Formula; Space group; Theory; Atomic volume [Å^3/atom]; observed
Li2CdSiTe4; I-4; r2SCAN+rVV10; 30.5; -
triclinic GeMoSe5; No. 1; r2SCAN+rVV10; 26.9; -
monoclinic Si2O3S; No. 4; r2SCAN+rVV10; 15.8; -
monoclinic Pt3P4; No. 9; r2SCAN+rVV10; 15.6; -
triclinic VBi2CsO6; No. 2; r2SCAN+rVV10; 19.8; -
tetragonal TiLaO3; No. 127; r2SCAN+U; 12.5; TiLaO3 (Pm-3m): volume = 12.05 Å³/atom (diffraction)
LaTa5N4; P63/mmc; r²SCAN; 13.3; -
orthorhombic NbPdO4; No. 44; r²SCAN; 14.7; -
hexagonal ScCaCCl; No. 186; r²SCAN; 19.7; -
hexagonal Ga2Ti2N; No. 194; r²SCAN; 14.1; -
hexagonal Mg3La2N4; No. 194; r²SCAN; 15.3; -
trigonal TaMnTe2; No. 156; r2SCAN+rVV10; 25.7; -
AlTaSiO6; I41md; HSE06; 9.4; -
tetragonal Ga4NiFe2; No. 139; r²SCAN; 13.7; -
rutile-type OsO2; -; r²SCAN; 10.6; volume = 10.75 Å³/atom (diffraction)
tetragonal CoNiMgCuSe4; No. 82; r2SCAN+rVV10; 21.5; -
rhombohedral RuInSr3O6; No. 167; r²SCAN; 14.1; -
orthorhombic ScCu3O3; No. 20; r²SCAN; 12.3; -
monoclinic V2MgSe4; No. 15; HSE06+D3; 19.9; -
Ba2GaO3; P21; r²SCAN; 19.9; -
trigonal NdCaLiF6; No. 143; r2SCAN0; 11.9; -
tetragonal Co2Am; No. 141; r²SCAN; 17.8; -
tetragonal CoZn2F6; No. 136; r2SCAN+U; 11.6; -
triclinic ZrAu4O4; No. 1; r²SCAN; 14.3; -
W4MnSi2; Immm; r²SCAN; 15.1; -
orthorhombic IrCoTi4; No. 65; r²SCAN; 15.0; -
tetragonal ZrInTbS5; No. 129; r2SCAN+rVV10; 27.9; -
triclinic Mo2SnBa2N4; No. 1; r²SCAN; 20.9; -
cubic Mg2Sb2O7; No. 227; r²SCAN; 11.6; -
MgWN2; R3m; r²SCAN; 9.8; -
orthorhombic Fe2NiO4; No. 46; r2SCAN+U; 10.5; -
monoclinic Ni2Gd2O5; No. 11; r2SCAN+U; 12.8; -